Calculated properties

## trigonal lithium metaniobate, (11-20) surface, 5.2 Å film
HSE06@PBE results
theoretical band-gap energy: 5.4 eV
expt.: bulk LiNbO3 (R3c): band gap 4.0 eV (approximate)

## FePdSi4 (space group R-3m, rhombohedral), (11-20) surface, 5.6 Å film
r2SCAN+rVV10 results
theoretical band-gap energy: 0.0 eV

## V2Mn (space group P-3m1), (0001) surface, 7.8 Å film
PBE results
remark: doubtful
theoretical band-gap energy: 0.0 eV

## Pd3PtSiGe3 (space group Imm2, orthorhombic)
PBE results
theoretical band-gap energy: 0.0 eV

## CoNiGe2Si2 (space group R3m, rhombohedral), (11-20) surface, 7.8 Å film
r2SCAN results
theoretical band-gap energy: 0.0 eV

## NaHg, (001)-oriented film, about 8 Å thick, with Pb for the outermost Hg
WC results
theoretical band-gap energy: 0.0 eV

## La2HfTiO7 (space group Imma)
HSE06 results
theoretical band-gap energy: 4.8 eV

## altaite (lead monotelluride)
HSE06@PBE results
theoretical band-gap energy: 1.1 eV
expt.: band gap 0.3 eV (rock-salt)

## La2B3C (space group Amm2, orthorhombic)
r2SCAN results
theoretical band-gap energy: 0.0 eV

## Sn2SiGeO8 (space group Imm2)
MS2 results
theoretical band-gap energy: 2.1 eV

## SnPtS3Se (space group Pm, monoclinic), freestanding sheet, 2 layers
PBE+D3(BJ) results
theoretical band-gap energy: 1.0 eV

## GeSb2SeTe3 (space group R3m), sheet, 1 layer
HSE06@PBE results
theoretical band-gap energy: 1.1 eV

## α-germanium(II) sulfide, freestanding sheet, 2 layers
PBE0@PBE results
theoretical band-gap energy: 2.8 eV
expt.: GeS (Pnma): band gap 1.6 eV (nanostructure, 60 layers, absorption edge)

## ferroelectric orthorhombic hafnium(IV) oxide
HSE06 results
theoretical band-gap energy: 6.0 eV
expt.: HfO2 (phase not stated): band gap 5.68 eV (approximate value)

## Bi2O2Se (space group I4/mmm), (101) surface, 3.7 Å film
PBEsol+D3 results
theoretical band-gap energy: 1.6 eV

## SnZnSe2 (space group R3m, rhombohedral)
PBE0@PBE results
theoretical band-gap energy: 1.2 eV

## 1T-SnSSe, freestanding sheet, 4 layers
HSE06@PBE results
theoretical band-gap energy: 1.1 eV
expt.: SnSSe (alloy, P-3m1): band gap 1.59 eV (nanostructure, diffuse reflectance)

## cubic YSn3, (111) surface, 13.4 Å film
PBEsol results
theoretical band-gap energy: 0.0 eV

## AgTlTe (space group Pnma, orthorhombic)
PBE results
theoretical band-gap energy: 0.6 eV

## Cd4Te3Se (space group P-43m, cubic)
PBEsol0 results
theoretical band-gap energy: 1.9 eV

## CdZnCl4 (space group C2/m, monoclinic), freestanding sheet, 1 layer
HSE06@PBE results
theoretical band-gap energy: 5.4 eV

## cesium aluminum bromide (space group Pnma, orthorhombic)
WC results
theoretical band-gap energy: 4.2 eV

## ZrSi2 (space group Cmcm), (001) surface, 5.5 Å film
AM05 results
theoretical band-gap energy: 0.0 eV
expt.: bulk ZrSi2 (Cmcm): band gap 0 eV (metallic, no gap)

## Co3RhAg2Cu2 (space group P1, triclinic)
LDA results
theoretical band-gap energy: 0.0 eV